DFT results

SnGe₂Si₅ (P3m1, no. 156), +1.6% biaxial strain parallel to (0001) by rev-vdW-DF2 -> atomic volume 23 A^3/atom
MoNiP (P6̄2m, no. 189) by PET-OMat-S (machine-learned potential) -> atomic volume 12 A^3/atom [measured: volume 12.24 Å³/atom (diffraction)]
Zr₂Ti₃N₅ (R3̄m, no. 166), at p = 6 GPa by BLYP -> computed bandgap energy 0.0 eV
MoSeTe (P3̄m1, no. 164) by HSE06@PBE -> computed direct band gap 1.819 eV
Lu₆AuCd (Pm3̄, no. 200), at p = 6 GPa by MACE-MPA-0 (machine-learned potential) -> atomic volume 24 A^3/atom
Cr₃TlB₄ (Pmmm, no. 47) by PET-OMat-S (machine-learned potential) -> lowest zone-center optical phonon frequency (negative if imaginary) 28.14 cm^-1
La₃Ni₅SiO₁₄ (P3, no. 143) by PBE+U -> net magnetization 0.3 μ_B/atom
HfZrH₄ (R3̄m, no. 166) by GGA-PBEsol -> atomic volume 9 A^3/atom
YGaN2 (Pmc21) by HSE06@PBE -> computed bandgap energy 2.3 eV
Li (Im-3m) by r²SCAN -> atomic volume 21 A^3/atom [measured: volume 21.05 Å³/atom (20 K, diffraction)]
Mg₅S₄Se (R3m, no. 160) by r²SCAN (remark: doubtful: it includes the strain energy of another functional's geometry) -> E_f -1.6 eV atom⁻¹
Al₂Ge₂O₅ (P3̄m1, no. 164) by HSEsol -> computed direct band gap 1.025 eV